With DFT (PBEsol), we obtain for Nb3Ru2Tc2Zn2 in I4/mmm, No. 139 a bulk modulus K of 222 GPa.
Calculations on B6C2ScTi4 in R-3m, No. 166 with r2SCAN meta-GGA yield a bulk modulus K of 241 GPa.
With r2SCAN meta-GGA, we obtain for Na3Sc2Se3 in R-3m, No. 166 a bulk modulus K of 24 GPa.
Calculations on Ca2O7V2 in P-1, No. 2 with r2SCAN+U yield a bulk modulus K of 48 GPa.
Calculations on CuHf3ScTe2Zr2 in P3_121, No. 152 with r2SCAN+rVV10 yield a bulk modulus K of 118 GPa.
With r2SCAN meta-GGA, we obtain for CaFeO3 in P21/m a bulk modulus K of 148 GPa.
With r2SCAN+U+rVV10, we obtain for CuLiO2 in R-3m, No. 166 a bulk modulus K of 138 GPa.
Experiment gives As4S4 (P21/c) a bulk modulus of 8.1 GPa (energy-dispersive X-ray diffraction). With r2SCAN+rVV10, we obtain for As4S4 in I-42m, No. 121 a bulk modulus K of 11 GPa.
With r2SCAN meta-GGA, we obtain for As2CaFe2 in I4/mmm, No. 139 a bulk modulus K of 62 GPa.
Calculations on Ge2N2Te in Cmc21 with r2SCAN meta-GGA yield a bulk modulus K of 70 GPa.
Calculations on Be5MgN4 in R3m, No. 160 with r2SCAN meta-GGA yield a bulk modulus K of 203 GPa.
With r2SCAN+rVV10, we obtain for RbS2Sb in C2/c, No. 15 a bulk modulus K of 18 GPa.
With r2SCAN+rVV10, we obtain for C22H3 in P-1 a bulk modulus K of 135 GPa.
Calculations on Cu14ZnSi4 in I-42d with r2SCAN meta-GGA yield a bulk modulus K of 159 GPa.
Calculations on B2GeTe in I-42d, No. 122 with r2SCAN meta-GGA yield a bulk modulus K of 106 GPa.
With r2SCAN+rVV10, we obtain for HgMn5Rb2Te8Tl2 in Pccm, No. 49 a bulk modulus K of 24 GPa.
With r2SCAN+rVV10, we obtain for Ga6GeSe9Sn2 in P31m, No. 157 a bulk modulus K of 26 GPa.
Calculations on Al2Cs4O5 in Pnma, No. 62 with r2SCAN meta-GGA yield a bulk modulus K of 39 GPa.
Calculations on ZnGeAs2 in Pmc21 with r2SCAN+rVV10 yield a bulk modulus K of 72 GPa.
With r2SCAN+rVV10, we obtain for Co4LaSb9Sn3 in R3, No. 146 a bulk modulus K of 97 GPa.
Calculations on B20Th3Y5 in P1, No. 1 with r2SCAN meta-GGA yield a bulk modulus K of 139 GPa.
Calculations on GaLaN2 in Pbca, No. 61 with r2SCAN meta-GGA yield a bulk modulus K of 102 GPa.
Calculations on O7Sr9 in P-3m1, No. 164 with r2SCAN+rVV10 yield a bulk modulus K of 61 GPa.
In experiments on GeO4Zr (I41/a), the bulk modulus is 238 GPa. Calculations on GeO4Zr in I4_1/amd, No. 141 with r2SCAN meta-GGA yield a bulk modulus K of 212 GPa.
Calculations on AlB2-type BaGa2 with r2SCAN meta-GGA yield a bulk modulus K of 41 GPa.
Calculations on ordered Mg0.75Hg0.25Sb2 in C222, No. 21 with r2SCAN+rVV10 yield a bulk modulus K of 34 GPa.
With r2SCAN meta-GGA, we obtain for SrLaO2 in I41/amd a bulk modulus K of 114 GPa.
Calculations on GaMo4O6 in P4/mbm with r2SCAN meta-GGA yield a bulk modulus K of 164 GPa.
With r2SCAN meta-GGA, we obtain for InSbSnTh in P2_1/m, No. 11 a bulk modulus K of 65 GPa.
With r2SCAN+rVV10, we obtain for ThMo6Se8 in R-3 a bulk modulus K of 95 GPa.
With r2SCAN+rVV10, we obtain for MgO5Se2 in Pbcn, No. 60 a bulk modulus K of 68 GPa.
With r2SCAN meta-GGA, we obtain for Mn3Sb in Cmcm, No. 63 a bulk modulus K of 68 GPa.